Simulation summary

monoclinic HfO2 [P21/c], C on O's site by the study of a defect (r²SCAN, along one configuration coordinate) → full width at half height of the defect luminescence band at 300 K 0.72 eV, Huang-Rhys factor of the defect 13.3
kesterite Ag2ZnGeS4 [I-4], pair: Ag Zn by a learned potential, in random cells that it relaxed and DFT didn't → MLIP ordering energy (MLIP-relaxed cells, no DFT relaxation) 39 meV/atom
Sc4TiN5 [I4/mmm], (001) surface by r²SCAN → non-dissociative H2 adsorption energy with the r2SCAN functional -0.08 eV
AlGeTe [#166] by r²SCAN+rVV10 → computed min. direct gap 0.88 eV
tricalcium tungstate (Ca3WO6) [#146] by r²SCAN+rVV10 → volume 13.2 Å³ per atom; vs observed: Ca3WO6 (P21/c): volume = 12.91 Å³/atom (diffraction)
Sc5Cu2Sb [#140] by r²SCAN → mass per unit volume 4.80 g cm⁻³, ΔE vs. competing phases 16 meV/atom, cohesion energy 4.27 eV per atom, Fermi-level density of states 1.03 per eV per atom
K2AuI [#11] by r²SCAN+rVV10 → enthalpy of formation -0.94 eV per atom
CsKSnS3 [#12] by r²SCAN → volume 33.7 Å³ per atom